DFT results

## NaLi3H4 in Pmmm
PET-OMat-S (machine-learned potential) results
cell volume per atom: 9.6 Å³/atom

## MnFeCo3Ni3 in P4mm, no. 99, +1% [110] uniaxial strain
PBEsol results
cell volume per atom: 10.6 Å³/atom

## beta-Y2Si2O7, +1.5% [010] uniaxial strain
MACE-MPA-0 (machine-learned potential) results
lowest zone-centre optic mode frequency (negative when imaginary): 110.7 cm-1

## Nb10Cr3Si in P63/mmc, no. 194
PBE results
net magnetization: 0.00 μB/atom

## CdSeO3 in Pnma, no. 62, under biaxial strain of +0.8% in the (010) plane
PBEsol results
cell volume per atom: 13.5 Å³/atom
measured: unstrained CdSeO3 (Pnma): volume = 13.43 Å³/atom (298 K, diffraction)

## Rb2ScAgCl6 in P4/mmm, on the lattice of Cs2ScAgCl6
PBEsol results
mean nearest-neighbor separation: 2.710 Å
mean distance d_avg of the 12 nearest atoms from the Rb site: 3.673 Å

## Ti2AlS4 in Fd-3m, no. 227, under 9 GPa pressure
PBEsol results
lattice constant a: 9.757 Å
D_calc: 3.589 g/cc
mean nearest-neighbor separation: 2.244 Å
S-site bond distance averaged over the first neighbor shell: 2.182 Å

## Ti3SiO8 in C2/m, no. 12
r2SCAN results
cell volume per atom: 9.8 Å³/atom

## ZrRuN2 in R-3m, no. 166, +1.5% [11-20] uniaxial strain
PBEsol results
c-axis lattice parameter: 13.21 Å
D_calc: 8.791 g/cc
mean nearest-neighbor separation: 2.169 Å
shortest Ru–neighbor distance in the first coordination shell: 2.145 Å
longest Ru–X distance (X = first-shell neighbor): 2.160 Å
avg. transverse strain ε_T: -0.413 %

## BaAl2HfO6 in I-42m, no. 121
PBEsol results
lattice constant a: 5.307 Å
c-axis lattice parameter: 7.586 Å
D_calc: 7.242 g/cc
mean nearest-neighbor separation: 2.015 Å

## Cs2SiF6 in Fm-3m, no. 225
PBEsol results
lowest zone-centre optic mode frequency (negative when imaginary): 63.17 cm-1
average ε_∞: 2.059
polarization-averaged long-wavelength refractive index: 1.435
birefringence Δn (n_e − n_o): 0.000
measured: refractive index = 1.391 (cubic, at 589 nm)

## W2MoO9 in Cmmm, no. 65, shear strain of +2.25% between the [001] and [100] directions
PBEsol results
energy relative to the unstrained structure: 1.377 meV atom⁻¹
shear stress: 1.346 GPa

## TiVO4, sheet, +0.75% uniaxial strain in its plane, at right angles to a shortest lattice vector
PBEsol results
net magnetization: 0.17 μB/atom

## PdNiSi2 in Pmn21, no. 31
r2SCAN results
formation energy: -0.45 eV atom⁻¹

## Hf3Ru3As2P in P-6, no. 174, under biaxial strain of -3% in the (11-20) plane
PET-MAD-S 1.6 (machine-learned potential) results
cell volume per atom: 15.2 Å³/atom

## FeCoPdCu in Pmmm, no. 47, under biaxial strain of -1.5% in the (001) plane
PBEsol results
cell volume per atom: 11.9 Å³/atom

## Bi in P63/mmc, no. 194
SevenNet-l3i5 (machine-learned potential) results
energy per atom referenced to the Pm-3m structure: 80.97 meV atom⁻¹

## In6Se5S, 2D sheet, uniaxial Δa/a_0 = +2% at fixed transverse dimensions, with a the shortest lattice vector
PBEsol results
calculated VBM–CBM gap: 1.48 eV

## RbPbI2Br in Pmmm, no. 47
revTPSS results
cell volume per atom: 45.3 Å³/atom

## SrBiSbO6 in P312, at 20 GPa
PBE results
calculated VBM–CBM gap: 1.96 eV

## Ge3Si3N8 in Pm, no. 6
PBE results
shortest Ge–neighbor distance in the first coordination shell: 1.823 Å
longest Ge–X distance (X = first-shell neighbor): 1.870 Å

## W3MoO12 in I4mm, no. 107
PBEsol results
lattice constant a: 7.524 Å
c-axis lattice parameter: 7.877 Å
D_calc: 6.252 g/cc
mean nearest-neighbor separation: 1.826 Å

## Ta2Nb3N5 in P-6m2, no. 187
PET-OMat-S (machine-learned potential) results
bulk modulus: 329 GPa

## Mg2ZnO3 in I4/mmm, no. 139, under biaxial strain of -1.6% in the (001) plane
PBEsol results
lattice constant a: 2.948 Å
c-axis lattice parameter: 12.84 Å
D_calc: 4.819 g/cc
mean nearest-neighbor separation: 2.085 Å
shortest Mg–neighbor distance in the first coordination shell: 2.085 Å
longest Mg–X distance (X = first-shell neighbor): 2.130 Å

## NiCuAl2 in P4/mmm, no. 123, under biaxial strain of +3.6% in the (001) plane
PBEsol results
remark: without LO-TO splitting
maximum zone-center phonon frequency (no LO-TO splitting): 392 cm-1

## CoNi4Si10 in C2/m, +3% uniaxial strain along [010], other dimensions held
PBE results
N(E) within ~0.4 eV of E_F: 0.256 states/eV per atom
energy relative to the unstrained structure: 8.853 meV atom⁻¹
uniaxial stress σ (positive in tension): 6.790 GPa

## TaZr2C3 in I4/mmm, no. 139
WC results
calculated VBM–CBM gap: 0.00 eV

## LaOI in P4/nmm, no. 129
PET-OMat-S+D3(BJ) (machine-learned potential) results
cell volume per atom: 25.7 Å³/atom
measured: volume = 26.12 Å³/atom (diffraction)

## AgAsF4 in Cmmm, no. 65
PET-MAD-S 1.6 (machine-learned potential) results
cell volume per atom: 15.9 Å³/atom

## 1T-PtSe2 in P-3m1, -2.25% biaxial strain in the (0001) plane
PBE+D3(BJ) results
strain component in the direction normal to (0001): 3.422 %

## RbPb2I5 in I4/mcm, no. 140, under biaxial strain of +1.5% in the (110) plane
PBEsol results
energy relative to the unstrained structure: 1.690 meV atom⁻¹
mean in-plane stress σ_∥ (positive = tensile): 0.467 GPa

## SrPbSn2O6 in Amm2, no. 38
PBE0 results
calculated minimum vertical band gap: 4.132 eV